First-principles data

formula; symmetry; system; measured; theory; remark; result
L12 ErPt3; -; -; a = 4.05 Å (ordered Cu3Au type); vdW-DF-cx; -; lattice constant a 4.048 Å
Ba9SrTi10O30; P4; -; -; BLYP; "it relaxed far from the starting structure; of the electrons alone, at long wavelengths"; "refractive index 2.28; birefringence 0.236"
natalyite (NaVSi2O6); -; -; bulk modulus = 114.7 GPa (single crystal, single-crystal XRD in diamond-anvil cell to 11 GPa); PET-OMat, Reuss's bound at 300 K, on a structure that the potential relaxed and DFT didn't; -; bulk modulus 112 GPa
triclinic CuWO4; P-1; -; -; vdW-DF-cx; -; "elastic constant C33 184 GPa; elastic constant C44 71.7 GPa; elastic constant C66 72.8 GPa"
manganese(II) orthosilicate olivine; -; -; Debye temperature = 535.2 K (olivine, single crystal, 298 K, from elastic constants, Hill average of single-crystal constants, resonance); r2SCAN0; -; Debye temperature 548 K
BeTe; F-43m; -; -; B3LYP; -; formation energy -0.56 eV/atom
beta-lead(IV) oxide; -; -; formation enthalpy = -66.12 kcal/mol, or -0.9557 eV/atom (β, 298 K); revTPSS; -; formation energy -0.82 eV/atom
CeCoIn5; P4/mmm; -; -; B3LYP; -; formation energy -0.29 eV/atom
jamesonite (Pb4FeSb6S14); -; -; -; HSE; -; calculated band gap 1.88 eV
orthorhombic europium manganite; -; -; volume = 11.67 Å³/atom (diffraction); r2SCAN0; -; volume 11.6 Å³/atom
carbon (C); Fd-3m; on the r2SCAN structure; smallest direct gap = 7.3 eV (diamond, 298 K); G₀W₀@HSE06; -; calculated least direct gap 7.92 eV
Nd3Ni13B2; P6/mmm; -; Debye temperature = 285.9 K (from data over 0.3-300 K); rev-vdW-DF2; -; "longitudinal speed of sound 5.42 km/s; transverse speed of sound 2.89 km/s; Debye temperature 408 K"
chalcopyrite-type zinc tin diphosphide; -; -; a = 5.65, c = 11.3 Å (chalcopyrite, 298 K); vdW-DF2; -; "lattice constant a 5.851 Å; lattice constant c 11.733 Å"
Hg3AsS4Cl; P6_3mc; on the r2SCAN structure; -; HSE; -; calculated least direct gap 2.73 eV
hexagonal perovskite Ba5Nb4O15; -; -; volume = 14.28 Å³/atom (298 K, diffraction); HSE06+D3; -; volume 13.9 Å³/atom
CsCl-type LuPd; Pm-3m; -; -; vdW-DF2; -; magnetic moment 0.00 μB/atom
gamma-BWO; -; -; formation enthalpy = -1441 kJ/mol (oxide-melt solution calorimetry); B3LYP; -; formation energy -1.77 eV/atom
thallium bismuth disulfide (TlBiS2); R-3m; -; -; revTPSS; -; formation energy -0.42 eV/atom
rock-salt CaSe; Fm-3m; -; -; AM05; -; "elastic constant C33 112 GPa; elastic constant C44 27.4 GPa; elastic constant C66 27.4 GPa"
HfAu; P4/nmm; -; -; MS2; -; volume 18.7 Å³/atom
grossular (Ca3Al2Si3O12); -; -; static permittivity = 8.53 (grossular, 298 K); r²SCAN; -; static dielectric constant 8.6
hcp gadolinium metal; -; -; volume = 33.05 Å³/atom (106 K, diffraction); PBE+D3; -; volume 30.7 Å³/atom
B2 ScPt; -; -; volume = 17.45 Å³/atom (diffraction); r²SCAN; -; volume 17.7 Å³/atom
marcasite-type ruthenium diantimonide; Pnnm; on the r2SCAN structure; band gap = 0.3 eV (powder, 300 K, thermal activation of conductivity); B3LYP; -; calculated band gap 0.93 eV
CeRu2Si2; I4/mmm; -; -; revPBE+D3; in its own antiferromagnetic order; magnetic moment 0.00 μB/atom
C15 ZrFe2; -; -; ordered moment = 0.32 μB (for Zr, opposite to the moments of iron, at 4.2 K, by polarised neutron diffraction, on a single crystal), ordered moment = 1.56 μB (MgCu2 type, for Fe); LAK; -; "spin moment of Zr 0.87 μB; spin moment of Fe 2.90 μB"
Nb5Si3; I4/mcm; -; a = 6.57 Å (α, tetragonal); revPBE+D3; -; "lattice constant a 6.491 Å; lattice constant c 11.691 Å"
orthorhombic yttrium trifluoride; -; -; -; HSE06+D3; -; calculated band gap 10.33 eV
NaInSe2; R-3m; -; -; GGA-PBE; -; formation energy -0.80 eV/atom
Ti2CS; P63/mmc; -; shear modulus = 128 GPa (hexagonal MAX phase, polycrystal, 298 K, sound velocities), Young's modulus = 290 GPa (hexagonal 211 MAX phase, ceramic, 300 K, ultrasonic echo-pulse), Poisson's ratio = 0.16 (ultrasonic pulse-echo sound velocities); HSE; -; "isotropic shear modulus 147 GPa; isotropic Young's modulus 355 GPa; isotropic Poisson's ratio 0.203; elastic constant C11 367 GPa; elastic constant C12 113 GPa; elastic constant C13 109 GPa"
NbMn2 Laves phase; -; -; -; LAK; in its own antiferromagnetic order; magnetic moment 0.00 μB/atom
MAX-phase Ti2AlN; -; -; -; vdW-DF2; -; volume 13.8 Å³/atom